Simulation summary

PET-OMAD-S (machine-learned potential) predicts that GaAlP2 (space group P3m1) has a lowest zone-center optical phonon frequency (negative if imaginary) of 64.87 cm^-1.
SevenNet-0 (machine-learned potential) predicts that wurtzite CdSe (space group P63mc) has an atomic volume of 30.0 A^3/atom. Experimentally, it has a volume of 28.05 Å³/atom (diffraction).
revPBE gives WC-type tungsten mononitride a mean density of states in a window of roughly ±0.2 eV centred on E_F of 0.530 states/eV per atom and an average electron speed at the Fermi level of 6.866 10⁵ m/s.
rVV10 predicts that Sn3GeO4 (space group Cm) has a unit-cell parameter a of 5.169 Å, a b-axis lattice constant of 4.657 Å, a length of lattice vector c of 11.89 Å, a ρ_calc of 5.718 g/cm3, a ⟨d_NN⟩ of 2.101 Å and a conventional unit cell angle β of 91.49 °.
DFT-r2SCAN predicts that NbMoGe2Si2 (space group F222) (ε_[100] = -0.75%, uniaxial) has a mean density of states in a window of roughly ±0.2 eV centred on E_F of 0.418 states/eV per atom, an E_strain of 0.872 meV/atom and a uniaxial stress (+ tensile, − compressive) of -2.456 GPa.
DFT-PBEsol gives TiNb3Al2C2 (space group P3m1) ((0001) plane strained biaxially by -1.2%) an atomic volume of 13.9 A^3/atom.
MACE-MPA-0 (machine-learned potential) predicts that Pt2ZnCoO4 (space group P2/m) has a VRH shear modulus G of 57.22 GPa and a Young's modulus (Voigt–Reuss–Hill average) of 151.4 GPa.
MEAM (force field) gives VPt3 (space group Pm-3m) ((111) plane strained biaxially by -0.5%) an atomic volume of 14.4 A^3/atom. In the lab, unstrained VPt3 (Pm-3m) shows a volume of 14.49 Å³/atom (diffraction).
MACE-MPA-0 (machine-learned potential) gives sodium manganese trifluoride (space group Pm-3m) a VRH shear modulus G of 25.87 GPa, a Young's modulus (Voigt–Reuss–Hill average) of 68.20 GPa, a highest Gamma-point phonon wavenumber of the calculated cell of 512.7 cm^-1, a ν (Hill average) of 0.318, a longitudinal acoustic velocity (polycrystalline average) of 5.684 km s⁻¹ and a transverse sound velocity v_t of the polycrystalline aggregate of 2.936 km s⁻¹.
DFT-PBEsol gives InGaAlSb3 (space group Imm2) ((100) plane strained biaxially by +2%) a unit-cell parameter a of 4.383 Å, a b-axis lattice constant of 4.530 Å, a length of lattice vector c of 19.07 Å, a ρ_calc of 5.059 g/cm3, a ⟨d_NN⟩ of 2.710 Å and a shortest center-to-vertex distance in the Al coordination polyhedron of 2.692 Å.
DFT-PBE gives NaCl-type cesium bromide a VRH shear modulus G of 5.14 GPa, a Young's modulus (Voigt–Reuss–Hill average) of 13.23 GPa, an E − E(CsCl-type) of -39.90 meV/atom, a ν (Hill average) of 0.287 and a longitudinal acoustic velocity (polycrystalline average) of 2.216 km s⁻¹. When CsBr (CsCl type, Pm-3m) is measured, the longitudinal speed of sound is 2.491 km/s (single crystal, 286 K, Hill average of single-crystal constants, ultrasonic pulse). When CsBr (Pm-3m) is measured, the Young's modulus is 22 GPa and the Poisson's ratio is 0.27 (isotropic value compiled from measured elastic data). When CsBr (cubic, Pm-3m) is measured, the shear modulus is 8.8 GPa (polycrystal, 293 K).
AM05 predicts that ThSbTe (space group P4/nmm) has an atomic volume of 28.9 A^3/atom.
r2SCAN+D3(BJ) predicts that W2Mo2Se7Te (space group Pm) has a formation enthalpy of -0.61 eV atom⁻¹.
DFT-r2SCAN predicts that Pb5Ge11 (space group P3m1) (+3% biaxial strain in (0001), no Poisson relaxation) has a ⟨d_NN⟩ of 2.630 Å, a shortest center-to-vertex distance in the Pb coordination polyhedron of 2.729 Å and a longest Pb bond length in the first coordination shell of 2.783 Å.
DFT (LDA) gives GeInSb3S7 (space group P3m1) a hole effective mass m_h* harmonically averaged over directions of 0.733 mₑ.
PBE+D3(BJ) gives WReS3Se (space group P3m1) a formation enthalpy of -0.59 eV atom⁻¹.